As measured, YbSe (Fm-3m) has a volume of 26.09 Å³/atom (diffraction). Within r²SCAN+D3(BJ)-ATM, rock-salt YbSe is found to have a cell volume per atom of 24 Å^3/atom.

Within rev-vdW-DF2, TiHf2S3Se3 [Cm, monoclinic] ((001) plane strained biaxially by +0.75%) is found to have a cell volume per atom of 23 Å^3/atom.

Within GGA-PBE, Pb2GeSe3 [P-3m1, trigonal] is found to have a cell volume per atom of 27 Å^3/atom.

Within PET-OMat-S (machine-learned potential), Al2Ti4CN [P-3m1, trigonal] ((0001) plane strained biaxially by +0.75%) is found to have a cell volume per atom of 14 Å^3/atom.

Lu2CoSn4 [Cmcm] was studied in GGA-PBE, where its cell volume per atom equals 23 Å^3/atom.

Measurements on Bi2Mg2Eu (P-3m1) find a volume of 30.90 Å³/atom (173 K, diffraction). Within PET-OMat-S (machine-learned potential), Bi2Mg2Eu [P-3m1, trigonal] is found to have a cell volume per atom of 32 Å^3/atom.

LaScAl2O6 [P-3m1] was studied in GGA-PBE, where its cell volume per atom equals 12 Å^3/atom.

SnTiS4 [Pc, monoclinic] ((001) plane strained biaxially by -1.2%) was studied in LDA, where its cell volume per atom equals 18 Å^3/atom.